Simulation summary

DFT-r2SCAN run on cubic perovskite SrNbO3 (Pm-3m), +1.6% biaxial strain in the (111) plane, other dimensions held finished: DOS within ~0.2 eV of EF = 0.253 states/eV per atom, strain energy = 8.104 meV per atom, mean biaxial stress (tension positive) = 6.291 GPa
PET-OMat-S (machine-learned potential) run on Sn₂Co₂Ni (No. 51) finished: bulk modulus K = 139 GPa
DFT-r2SCAN run on AuAgK₂S₂ (No. 187), ordered, space group P6̄m2, 50% unlike pairs finished: E_form = -0.76 eV per atom
optB86b-vdW run on Zn₂BeNiS₄ (No. 121) (remark: doubtful: it includes the strain energy of another functional's geometry) finished: E_form = -0.76 eV per atom
DFT-PBEsol run on PtCo (No. 38) finished: average volume per atom = 13.0 Å^3/atom [measured: PtCo (P4/mmm): volume = 13.34 Å³/atom (diffraction)]
r2SCAN+D4 run on POI₃ (No. 31) (remark: doubtful: it includes the strain energy of another functional's geometry) finished: E_form = -0.75 eV per atom
DFT-PBEsol run on Hf4FeZn3 (P4/mmm), spins ferromagnetic finished: C12 = 108.8 GPa, C13 = 114.4 GPa, C33 = 163.4 GPa, C44 = 61.94 GPa, Hill-averaged Poisson ratio = 0.333, isotropic aggregate VP = 4.109 km s⁻¹
DFT-HSE06 run on BeAs₂ (No. 15), at 4 gigapascals finished: average volume per atom = 17.9 Å^3/atom
DFT-r2SCAN run on Rb₂N₂F (No. 12), under +2.4% shear between [001] and [010] finished: DOS within ~0.2 eV of EF = 0.484 states/eV per atom, strain energy = 0.514 meV per atom, shear stress = 0.313 GPa
PET-OMat-S (machine-learned potential) run on Ru₄LaCaGe₄ (No. 123) finished: E_form = -0.58 eV per atom
rVV10 run on Ta₂HfSiC₄ (No. 160) finished: calculated bandgap energy = 0.00 eV
DFT-HSE06 run on Al₃BAs₃Sb (No. 38) finished: longest Sb bond length in the first coordination shell = 2.651 Å